{"compound": "β-magnesium pyrophosphate", "method": "MACE-MPA-0 (machine-learned potential)", "V/N [Å3/atom]": 11, "observed": "volume = 10.69 Å³/atom (diffraction)"}
{"compound": "ZrHfGe₂O₈", "space_group": "Pmmm", "system": "(001) biaxial strain, ε = +2%", "method": "PBEsol", "hole effective mass (harmonic mean over directions) [m₀]": 2.022}
{"compound": "BaCaMg4P4", "space_group": "P2/m", "method": "PET-OMat-S (machine-learned potential)", "remark": "without LO-TO splitting", "highest Γ-point phonon frequency [cm-1]": 332}
{"compound": "In₂GaAlO₆ (indium gallium aluminum oxide)", "space_group": "R3", "system": "(0001) biaxial strain, ε = +2%", "method": "HSE06@PBE", "computed smallest direct gap [eV]": 3.713}
{"compound": "TiMoGe (titanium molybdenum germanide)", "space_group": "R3m", "method": "PBE", "(ρλ)_ab [10⁻¹⁶ Ω m²]": 10.11, "c-axis resistivity–mean free path product [10⁻¹⁶ Ω m²]": 10.58}
{"compound": "HfZr₃Se₈ (hafnium zirconium selenide)", "space_group": "Pm", "method": "HSE06@PBE", "computed energy gap [eV]": 1.4}
{"compound": "copper pyroarsenate", "space_group": "C2/m", "method": "PBE", "density [g/cm³]": 4.403, "nearest-neighbor distance averaged over all atoms [angstrom]": 1.754, "unit cell dimension a [angstrom]": 7.575, "b [angstrom]": 8.363, "c lattice constant [angstrom]": 5.038, "lattice angle β of the conventional cell [degrees]": 113.2, "observed": "Cu2As2O7 (monoclinic): density = 4.67 g/cm³"}
{"compound": "B1 lead telluride", "method": "WC", "computed energy gap [eV]": 0.6, "observed": "band gap = 0.29 eV (cubic, 300 K)"}